Simulation summary

We ran GGA-PBEsol on Ni2CuAl (space group I4/mmm) and found that its elastic Debye temperature is 478.4 K.
We ran HSE06 on a Nb substitutional on Ti in a sheet of TiSn2S6 (1 of 4 replaced) and found that its calculated widest gap near the Fermi level is 1.152 eV and its calculated gap between filled and empty levels is 0.000 eV.
We ran rev-vdW-DF2 on Bi substituting for Te (6-fold site) in Te4O9 (space group R-3) (1 in 8) (remark: doubtful) and found that its net spin moment of the cell is 0.333 μB and its largest spin moment on one atom is 0.022 μB.
We ran r²SCAN on a Br substitutional on Se in Sc2S2Se (space group Immm) (1 of 7 replaced) and found that its calculated widest gap near the Fermi level is 1.626 eV and its calculated gap between filled and empty levels is 0.000 eV.
Experiment gives SrAl4O7 (C2/c) an optical gap of 5.11 eV (powder, doped with 15% Dy3+, combustion synthesis, UV absorption). When strontium dialuminate (SrAl4O7) (space group C2/c) is calculated with PBEsol0, the calculated widest gap near the Fermi level is 6.306 eV and the calculated gap between filled and empty levels is 6.306 eV.
We ran HISS on the Ti3TaNb2Ru6 (10-10) surface (space group P-3m1) (slab thickness = 3.8 Å) and found that its work function is 3.99 eV.
We ran r²SCAN+SOC on the BaAg3In (100) surface (space group I4mm) (slab thickness = 7.5 Å) (remark: doubtful: it includes the strain energy of another functional's geometry) and found that its surface energy is 0.69 J/m².
When a neutral vacant In site in InGaAl2P4 (space group P-4m2) (supercell of 32 atoms) is calculated with HISS (remark: doubtful: the moment doesn't fit the electron count, so bands are partly filled on this k-mesh), the calculated widest gap near the Fermi level is 0.455 eV, the calculated gap between filled and empty levels is 0.000 eV, the net spin moment of the cell is 2 μB and the largest spin moment on one atom is 0.454 μB.
When Hf5ZrN4O6 (space group Cm) is calculated with r²SCAN, the lattice constant a is 10.54 Å, the lattice constant b is 4.032 Å, the lattice constant c is 10.55 Å and the β of the conventional cell is 90.15 °.
We ran HSEsol on Rh8Al7Sb (space group Cmmm) (middle pair) (remark: doubtful: it includes the strain energy of another functional's geometry) and found that its interaction energy of the pair (negative for attraction) is -0.899 eV.
We ran optB88-vdW on PdNiGa (space group P4/nmm) and found that its density of states within about 0.4 eV of the Fermi level is 0.635 states/eV per atom.
When SnNb2O6 (C2/c) is measured, the volume is 12.87 Å³/atom (diffraction). When foordite (tin niobate) is calculated with HSE06, the volume is 13.0 Å³ per atom.
We ran r²SCAN on Ti4ZnGeC2 (space group P-6m2) and found that its volume is 13.5 Å³ per atom.
We ran LDA on the (100) surface plane of cesium copper tribromide (CsCuBr3) (space group I4/mmm) (slab thickness = 7.3 Å) and found that its ionization potential is 6.32 eV.
When the (001) surface of Sc6Ag5Sn (space group Immm) (14.4 Å film) is calculated with rev-vdW-DF2, the work function is 3.80 eV.
When the Co3GaAl2 (110) surface (space group P4/mmm) (slab thickness = 4.0 Å) is calculated with PBEsol+DMFT, the largest lasting moment of a d shell in the paramagnet is 0.600 μB, the largest instantaneous moment of a d shell is 1.465 μB and the mass enhancement of the quasiparticles is 2.110.